Simulation summary

crystal & space group & case & theory & remark & result & observed \\
\hline
LaRu (11-20) & P6$_{3}$/mmc & 9.7 Å slab & SOGGA & - & work function 2.8 eV & - \\
Ni$_{3}$Cu & Cmmm & - & DFT-PBEsol & - & lattice constant a 4.930 Å; lattice constant b 6.984 Å; lattice constant c 2.456 Å & - \\
WAl$_{12}$ & Im-3 & - & HSEsol+SOC & - & density of states within about 0.4 eV of the Fermi level 0.260 states/eV per atom & - \\
InGaS$_{3}$ & Cmc2$_{1}$ & sheet, 2L & HSE06+D3(BJ) & - & theoretical smallest direct gap 3.106 eV & bulk InGaS3 (P61): band gap 2.73 eV (imaging spectroscopic ellipsometry) \\
Ga$_{4}$Al$_{3}$P$_{7}$ & R3 & O$_{\mathrm{P}}$ defect (site 3 of 3), substitution level 1/21 & DFT-PBEsol & - & theoretical widest gap near the Fermi level 0.801 eV; theoretical gap between filled and empty levels 0.000 eV & - \\
TaPt$_{2}$ & - & (001) film, film thickness ~10 Å & DFT-r2SCAN & - & density of states within about 0.2 eV of the Fermi level 0.522 states/eV per atom & - \\
RbTlS & R3m & Tl$_{\mathrm{Rb}}^{0}$ defect, 36 atoms per supercell, pure elements as reference & AM05 & doubtful: it includes the strain energy of another functional's geometry & formation energy 1.3 eV & - \\
LaAg$_{2}$SnGe (100) & I4mm & 8.8 Å slab & DFT-PBEsol & - & work function 3.6 eV & - \\
Sc$_{4}$ZrCu & P4/mmm & N$_{\mathrm{i}}^{0}$ defect, 24 atoms per supercell & DFT-r2SCAN & - & largest shift of a host atom 0.208 Å & - \\
CrSeBr & - & S$_{\mathrm{Se}}$ defect in a sheet, substitution level 1/12 & DFT-PBEsol & - & substitution energy -0.4 eV & - \\
Pb6S4SeTe & Cm & neutral S vacancy (site 2 of 4), 36-atom cell, from the pure elements & r2SCAN+rVV10 & - & formation energy 2.5 eV & - \\
Cu8P & I4/mmm & (100) surface, 3.8 Å film & r2SCAN+D3(BJ) & - & theoretical band gap 0.0 eV & - \\
CsTlO$_{2}$ (11-20) & R-3m & 3.5 Å slab & DFT-HSE06 & - & theoretical band gap 3.0 eV & - \\
Nb$_{3}$MoCo$_{3}$ & P6mm & - & PET-OMat-S (machine-learned potential) & - & transverse speed of sound in a polycrystal 3.295 km/s; elastic Debye temperature 449.5 K & - \\
Ta$_{2}$Al$_{3}$ (100) & Fdd2 & 6.8 Å slab & DFT-r2SCAN & - & mean distance to the nearest neighbour 2.669 Å; distance between the film's outermost nuclei 6.049 Å; shortest distance between two atoms 2.562 Å & - \\
Cs3Cl2Br & P-3m1 & (11-20) surface, 12.4 Å film & DFT-HSE06 & - & electron affinity 1.1 eV & - \\
Bi2SiO5 & Cmc21 & - & DFT-HSE06 & - & density 7.767 g/cm³; mean distance to the nearest neighbour 1.882 Å; lattice constant a 15.30 Å; lattice constant b 5.488 Å; lattice constant c 5.357 Å; mean distance from Si to its 4 nearest neighbours 1.634 Å & a = 15.19, c = 5.314 Å (on the paper's own axes) \\
TiCrC (11-20) & R3m & 5.9 Å slab & MS-B86bl & - & work function 3.1 eV & - \\
CrP2 & C2/m & (100) surface, 10.6 Å film & DFT (LDA) & - & density of states within about 0.2 eV of the Fermi level 0.490 states/eV per atom & - \\
Ba$_{4}$PtP (001) & C2/c & 9.5 Å slab & DFT-PBEsol & - & surface energy 0.3 J/m² & - \\
Ge$_{5}$Si$_{3}$ & P-4m2 & P$_{\mathrm{Ge}}$ defect (site 3 of 3), substitution level 1/20 & OFR2 & - & theoretical widest gap near the Fermi level 0.467 eV; theoretical gap between filled and empty levels 0.000 eV & - \\
VMo$_{4}$Si$_{3}$ & - & (101) film, about 11 Å thick, orientation given in the ordered crystal's axes, with niobium in place of the outermost molybdenum & DFT-r2SCAN & - & density of states within about 0.2 eV of the Fermi level 0.751 states/eV per atom & - \\
La$_{2}$Rh$_{4}$AlGe$_{3}$ & P-4m2 & v$_{\mathrm{Rh}}^{0}$ defect (site 1 of 3), 30 atoms per supercell, pure elements as reference & r2SCAN+D3(BJ)-ATM+SOC & doubtful: it includes the strain energy of another functional's geometry & formation energy 2.0 eV & - \\
TiVO4 & P21/m & (010) surface, 9.2 Å film & MACE-MPA-0+D3(BJ) (machine-learned potential) & - & surface energy 0.6 J/m² & - \\